crystal	space group	case	theory	result	measured
trigonal Sn$_4$CuAuPd$_2$	P$\bar{3}$m1, #164	-	LDA (VWN)	density of states within about 0.2 eV of the Fermi level 0.366 states/eV per atom	-
trigonal Co$_2$Ag$_2$In$_3$Sb$_3$	P3m1, #156	ε_[1$\bar{1}$00] = -2.4%, uniaxial	MS-PBEl	density of states within about 0.2 eV of the Fermi level 0.502 states/eV per atom	-
rhombohedral Al$_4$Pd$_2$Mn	R$\bar{3}$m, #166	cell parameters taken from MnNi$_2$Al$_4$	LDA	density of states within about 0.2 eV of the Fermi level 0.619 states/eV per atom; spin polarisation near the Fermi level -58.25 %; largest spin moment on one atom 1.270 μB; magnetocrystalline anisotropy (positive for an easy axis) -0.007 meV/atom; magnetocrystalline anisotropy per volume (positive for an easy axis) -0.085 MJ/m³; orbital moment of the most magnetic element 0.053 μB	-
rhombohedral SnCu$_5$	R32, #155	-	optB88-vdW	density of states within about 0.2 eV of the Fermi level 0.277 states/eV per atom	-
tetragonal Sn$_5$RuSc	P4/mmm, #123	-	HSE06	density of states within about 0.2 eV of the Fermi level 0.415 states/eV per atom; shear modulus (Hill average) 26.07 GPa; Young's modulus (Hill average) 70.93 GPa; elastic constant C11 118.6 GPa; elastic constant C12 65.83 GPa; elastic constant C13 68.68 GPa	-
tetragonal Ga$_4$Cu$_2$VZr	P4mm, #99	ε_[100] = +1.5%, uniaxial	r2SCAN	density of states within about 0.2 eV of the Fermi level 0.506 states/eV per atom; energy relative to the unstrained cell 1.603 meV/atom; uniaxial stress, positive in tension 2.258 GPa	-
rhombohedral W$_2$Ti$_2$C$_3$	R$\bar{3}$m, #166	-	r2SCAN	density of states within about 0.2 eV of the Fermi level 0.491 states/eV per atom	-
RbCo2Se2	I4/mmm	on the lattice of CsCo2Se2	PBEsol	density of states within about 0.2 eV of the Fermi level 0.832 states/eV per atom; spin polarisation near the Fermi level 37.92 %; largest spin moment on one atom 0.848 μB; magnetocrystalline anisotropy (positive for an easy axis) -0.250 meV/atom; magnetocrystalline anisotropy per volume (positive for an easy axis) -1.913 MJ/m³; orbital moment of the most magnetic element 0.018 μB	unstrained RbCo2Se2 (I4/mmm): ordered moment = 0.59 μB (single crystal, for Co, SQUID-VSM magnetisation)
tetragonal AgCu$_2$Pd	P4/mmm, #123	-	LDA	density of states within about 0.2 eV of the Fermi level 0.273 states/eV per atom; mean Fermi velocity 8.599 10⁵ m/s; shear modulus (Hill average) 52.30 GPa; Young's modulus (Hill average) 143.1 GPa; elastic constant C11 248.2 GPa; elastic constant C12 130.0 GPa	-
epsilon-Ti2N	P42/mnm	-	r2SCAN	density of states within about 0.2 eV of the Fermi level 0.453 states/eV per atom	-
tetragonal Ga$_5$Cu$_3$Ru	I$\bar{4}$m2, #119	-	PBEsol	density of states within about 0.2 eV of the Fermi level 0.442 states/eV per atom	-
cubic HgCsBr$_3$	Pm$\bar{3}$m, #221	-	optB88-vdW	density of states within about 0.2 eV of the Fermi level 0.170 states/eV per atom	-
orthorhombic PtCoMnHf	Pmmm, #47	-	r2SCAN-L	density of states within about 0.2 eV of the Fermi level 0.477 states/eV per atom; mean Fermi velocity 3.959 10⁵ m/s; spin polarisation near the Fermi level -78.96 %; largest spin moment on one atom 3.282 μB	-
RhAu3Cu4	I4/mmm	-	HISS	density of states within about 0.2 eV of the Fermi level 0.263 states/eV per atom; shear modulus (Hill average) 44.31 GPa; Young's modulus (Hill average) 121.2 GPa; elastic constant C11 218.9 GPa; elastic constant C12 103.9 GPa; elastic constant C13 143.1 GPa	-
orthorhombic Pt$_4$Rh$_3$	Immm, #71	-	TM	density of states within about 0.2 eV of the Fermi level 1.791 states/eV per atom	-
trigonal niobium hemicarbide (Nb$_2$C)	P$\bar{3}$m1, #164	sheared by +1.2% between the [1$\bar{1}$00] and [11$\bar{2}$0] axes	rev-vdW-DF2	density of states within about 0.2 eV of the Fermi level 0.458 states/eV per atom; mean Fermi velocity 2.943 10⁵ m/s; energy relative to the unstrained cell 0.824 meV/atom; shear stress 1.579 GPa	-